DFT results

HSE06 gives MgMoF6 (magnesium molybdenum fluoride) [P-31c] (+1.6% isotropic strain within the (0001) plane) a largest atomic spin magnetic moment of 1.296 μ_B, a strain energy of 1.103 meV/atom and a direction-averaged in-plane stress σip (positive for tension) of 0.813 GPa.
r2SCAN+D3(BJ) predicts that magnesium metagermanate (MgGeO3) [P2_1/m] (at 4 GPa) has a cell volume per atom of 11 A^3/atom. Experimentally, MgGeO3 (C2/c) at ambient pressure has a volume of 10.88 Å³/atom (293 K, diffraction).
r2SCAN gives Cr3C2 [Cmcm] (-1.2% uniaxial strain along [010]) a cell volume per atom of 9 A^3/atom. Experiment gives unstrained Cr3C2 (Pnma) a volume of 9.02 Å³/atom (diffraction).
PET-MAD-S 1.6 (machine-learned potential) predicts that AgAu4PdSn2 [Pmm2] has a formation enthalpy of -0.1 eV atom⁻¹.
LDA gives NbMo2S3Te2Se [Cm] (remark: doubtful: it includes the strain energy of another functional's geometry) a formation enthalpy of -0.8 eV atom⁻¹.
vdW-DF-cx gives Rb2LaInO4 (rubidium lanthanum indium oxide) [P2/m] a cell volume per atom of 18 A^3/atom.
PBEsol gives Sr2VNbO6 (strontium vanadium niobium oxide) [C2/m] (antiferromagnetic order between adjacent (010) planes) a ρ of 5.725 g/cc and a ⟨dNN⟩ of 2.091 Å.
Stillinger-Weber (force field) gives Cd3Zn3S2Te4 [Pm] a lowest ω_opt(Γ) (< 0 if imaginary) of 50.78 cm⁻¹.